DFT results

1. TiAuAl, (11-20) slab, about 9 Å thick, with In for the outermost Al: DFT (PBEsol) work function φ 4.56 eV
2. Si2S3O (C2, No. 5): revTPSS E_f -1.15 eV atom⁻¹
3. Sb2SeTe2 (P2_1/m, No. 11), neutral selenium vacancy (V_Se), 40-atom cell: B1WC computed largest energy gap near the Fermi level 0.732 eV, computed energy separation between the highest filled and lowest empty states 0.732 eV; vs experimental value: undoped Sb2SeTe2 (alloy, R-3m): band gap = 0.42 eV (98 K, FTIR)
4. Ni8Au (I4/mmm, No. 139): DFT (PBEsol) C13 184.0 GPa, C33 296.1 GPa, C44 127.1 GPa, highest spin magnetic moment among all atomic sites 0.632 μB, νH 0.320